First-principles data

Q: What does DFT-r2SCAN give for InGaPAs in P3m1, no. 156?
A: The computed smallest direct gap is 0.536 eV.

Task: estimate the DFT-PBE result for rutile VO2 in P42/mnm (-1.2% uniaxial strain along [001]).
Answer: mean atomic volume 9.9 Å^3/atom
In the lab, unstrained VO2 (P42/mnm) shows a volume of 9.77 Å³/atom (diffraction).

Task: estimate the PBE0@PBE result for W3MoS8 in P-6m2 (-1.5% biaxial strain in the (0001) plane).
Answer: computed smallest direct gap 3.097 eV
In the lab, Mo0.25W0.75S2 (alloy, P63/mmc) shows a band gap of 2.27 eV (1 layer, 300 K, scanning tunnelling spectroscopy).

Task: estimate the WC result for TiWCN in R3m (at 6 GPa).
Answer: computed bandgap 0.00 eV